Computed values

compound & symmetry & system & method & remark & result & experiment \\
\hline
3C-carborundum & F-43m & uniaxially strained by +1.5% along [110], zero transverse strain & Vashishta (force field) & - & energy relative to the unstrained cell 2.837 meV/atom; uniaxial stress, positive in tension 5.757 GPa & - \\
fluorite-type niobium dihydride & Fm-3m & - & PET-OMat-S (machine-learned potential) & - & shear modulus (Hill average) 74.40 GPa; Young's modulus (Hill average) 197.8 GPa; elastic constant C11 272.6 GPa; elastic constant C12 153.2 GPa; elastic constant C44 86.18 GPa; Poisson's ratio (Hill average) 0.329 & - \\
Bi2Sb2S3Se3 & R3m & - & r²SCAN+D3(BJ) & - & mean electron mass 0.21 electron masses & - \\
Si3CO8 & C2 & -1.5% biaxial strain in the (001) plane & GLLB-SC & - & calculated smallest direct gap 9.934 eV & - \\
hexagonal In$_2$PCl & P-6m2 & - & LDA & - & calculated band gap 0.5 eV & - \\
t-tellurium & - & under uniaxial strain of +2.4% in the [0001] direction & r²SCAN & - & volume 36 Å³ per atom & unstrained Te (P3121): volume 33.94 Å³/atom (diffraction) \\
monoclinic Nb$_3$WO$_8$ & C2/m & -1.5% equibiaxial strain in (001) & r²SCAN & - & volume 11 Å³ per atom & - \\
orthorhombic Pb$_3$ZrTi$_2$O$_9$ & Cmmm & under 6 GPa pressure & PBEsol & - & mean electron mass 0.67 electron masses & - \\
hexagonal NaLiBa$_2$As$_2$ & P-62m & (10-10) biaxial strain, ε$_∥$ = +3%, ε$_⊥$ = 0 & PBE & - & mean electron mass 0.14 electron masses & - \\
SnSi5C2Ge4 & Cm & - & LDA & - & volume 17 Å³ per atom & - \\
orthorhombic perovskite potassium metaniobate & - & -1.5% equibiaxial strain in (100) & r²SCAN & doubtful: it includes the strain energy of another functional's geometry & energy relative to the unstrained cell 9.460 meV/atom & - \\
HfZr$_2$S$_6$ & - & two-dimensional crystal, in-plane uniaxial ε = +1.5%, ⊥ shortest lattice translation & HSE06@PBE & - & ionization potential 6.9 eV & - \\
PtPd2 & Cmmm & - & r²SCAN+SOC & doubtful: it includes the strain energy of another functional's geometry & energy relative to the I4/mmm order -9.738 meV/atom & - \\
tetragonal Sr$_2$RuNbO$_6$ & I4/m & (001) biaxial strain, ε$_∥$ = +1.5%, ε$_⊥$ = 0 & HSE06 & - & largest spin moment on one atom 0.672 μB & - \\
trigonal Y$_3$ScO$_6$ & P3m1 & - & PBEsol & - & mean electron mass 1.19 electron masses & - \\
Bi$_2$S$_3$ (bismuth sulphide) & - & two-dimensional crystal, -2% equibiaxial in-plane strain & r²SCAN & - & electron affinity 5.0 eV & - \\